Calculated properties

| formula | symmetry | method | V/N [Å3/atom] | experimental value |
|---|---|---|---|---|
| Si5C2N4 | Cm | DFT-HSE06 | 10.4 | - |
| Mo2TcU8V | P6mm | r²SCAN+rVV10 | 17.4 | - |
| α-AlF3 | R-3c | DFT-r2SCAN | 10.7 | volume = 10.92 Å³/atom (diffraction) |
| titanium(IV) selenide (TiSe2) | P63/mmc | r²SCAN+D4 | 22.8 | TiSe2 (P-3m1): volume = 21.80 Å³/atom (diffraction) |
| Cu3Pd2 | C2/m | DFT-r2SCAN | 12.9 | - |
| B2TiV | P21/m | DFT-r2SCAN | 9.7 | - |
| γ′-Ni3Ti | - | DFT-r2SCAN | 11.4 | Ni3Ti (P63/mmc): volume = 11.67 Å³/atom (diffraction) |
| AlLiMg6O8 | Fm-3m | r²SCAN+rVV10 | 8.9 | - |
| sodium trioxovanadate(V) (NaVO3) | R3c | r²SCAN+rVV10 | 10.6 | NaVO3 (Cc): volume = 13.74 Å³/atom (diffraction) |
| MoO4Pd | Cmmm | r²SCAN+U | 11.1 | - |
| Cs2NiO3 | Cmcm | r²SCAN+U | 19.0 | - |
| B6Mg2Mo | P6/mmm | DFT-r2SCAN | 9.0 | - |
| AuO6Pt2 | P42/mnm | DFT-r2SCAN | 11.2 | - |
| Fe3Mn2Ni3 | R-3m | DFT-r2SCAN | 12.0 | - |
| BaISb | P21/m | r²SCAN+rVV10 | 37.7 | - |
| CuNbO3 | C2/m | r²SCAN+U | 13.8 | volume = 13.54 Å³/atom (diffraction) |